NaGd(SO4)2·H2O (P3221): theory against experiment

### Volume
| source | value | notes |
|---|---|---|
| r2SCAN+rVV10 | 11.45 Å³/atom | calculated |
| r²SCAN | 11.66 Å³/atom | calculated |
| lab | 11.64 Å³/atom | 296 K, diffraction |